C4H4Br4O4Pb3 (Pbcn): calculated and measured properties

Band gap
- calculated, DFT-HSE06: 4.14 eV
- calculated, r2SCAN+rVV10: 3.61 eV
- experiment: 3.71 eV (optical gap, at an unstated temperature, from a Tauc plot of absorption)

Volume
- calculated, r2SCAN+rVV10: 16.8 Å³/atom
- experiment: 17.09 Å³/atom (298 K, diffraction)